First-principles data

Formula, Space group, Case, experimental value, Theory, Result
B1 PbSe, -, -, "band gap = 0.26 eV (halite, 298 K)", HSEsol, computed energy band gap 0.55 eV
LaAu2Al, R-3m, -, -, LDA, heat of formation -0.74 eV per atom
Zr2CO, R-3m, +0.5% uniaxial strain along [0001], -, LDA, DOS near EF (about ±0.2 eV) 0.300 states/eV per atom; ⟨vF⟩ 6.530 10⁵ m/s
KIrS2, P-3m1, -, -, r2SCAN, computed minimum vertical band gap 1.697 eV
Cs4AuHCl2, P2/m, "under uniaxial strain of +1.5% in the [010] direction, other dimensions fixed", -, r2SCAN, energy relative to the unstrained structure 0.527 meV per atom; uniaxial tensile stress (negative in compression) 0.261 GPa
Hf2ZrNi4Sb4, I-42m, -, -, HSE06, volume per atom 19.8 Å^3/atom
Sr4As2BrI, R-3m, -, -, LDA, conduction-band effective mass 0.37 mₑ
SrScSn, P4/nmm, -, -, vdW-DF-cx, volume per atom 30.7 Å^3/atom
Mg3Zn2SeTe4, R3m, -, -, HSE06, computed energy band gap 1.66 eV
YAs2P, Pm, -, -, r2SCAN, heat of formation -0.86 eV per atom
HfO2, Pca21, +1% biaxial strain in the (100) plane, "unstrained HfO2 (monoclinic, P21/c): smallest direct gap = 5.61 eV (powder, 300 K, diffuse reflectance)", HSE06, computed minimum vertical band gap 6.311 eV
IrPSe, Pmn21, -, -, r2SCAN, conduction-band effective mass 0.54 mₑ
YZrSn2, Pm, -, -, vdW-DF-cx, volume per atom 24.5 Å^3/atom
TeO3, R-3c, -, -, PBEsol+D3(BJ), ε(0) 14.0
Ti6AlSi, P-6m2, -, -, PET-OMat-S (machine-learned potential), lowest optical phonon frequency at Γ (imaginary shown as negative) 131.0 cm^-1
SrCaMgPAs, Cmc21, at 1 GPa, -, HSE06, longest Sr–neighbour distance in the first coordination sphere 3.706 Å; change in cell volume -2.141 %